USbTe (P4/nmm): calculated and measured properties

Volume: calculated: MACE-MPA-0 (machine-learned potential) 28.04 Å³/atom; r²SCAN 29.37 Å³/atom; HSE 29.2 Å³/atom; r2SCAN+rVV10 28.81 Å³/atom; PET-OMat-S (machine-learned potential) 28.21 Å³/atom; GGA-PBE 28.42 Å³/atom; GGA-PBEsol 26.53 Å³/atom; LDA 25.86 Å³/atom | measured: 28.15 Å³/atom (diffraction)
Lattice constant a: calculated: GGA-PBEsol 4.247 Å | measured: 4.321 Å (tetragonal P4/nmm, quoted experimental lattice constant); 4.319 Å (diffraction)
Lattice constant c: calculated: GGA-PBEsol 8.825 Å | measured: 9.063 Å (tetragonal P4/nmm, quoted experimental lattice constant); 9.057 Å (diffraction)
Net moment: calculated: r²SCAN 0.909 μB/atom; LDA (VWN) 0.827 μB/atom; rVV10+SOC 0.742 μB/atom; GGA-PBE 0.873 μB/atom; PBEsol+SOC 0.693 μB/atom; r2SCAN+rVV10 0.907 μB/atom; TM 0.875 μB/atom; AM05 0.822 μB/atom; GGA-PBEsol 0.835 μB/atom; LDA 0.829 μB/atom; HSE 0.936 μB/atom; WC 0.839 μB/atom; HSE03 0.896 μB/atom | measured: 0.6433 μB (saturation moment per atom, 2 K, vibrating-sample magnetometry); 0.64 μB (saturation moment per atom, 5 K, spontaneous moment from easy-axis magnetisation)
Band gap: calculated: HSE 0.00 eV; GGA-PBEsol 0.00 eV; rVV10+SOC 0.00 eV; PBEsol+SOC 0.00 eV; LDA (VWN) 0.00 eV; AM05 0.00 eV; r²SCAN 0.00 eV; r2SCAN+rVV10 0.00 eV; HSE03 0.00 eV; WC 0.00 eV; TM 0.00 eV; GGA-PBE 0.00 eV; LDA 0.00 eV | measured: 0 eV (a metal, no gap)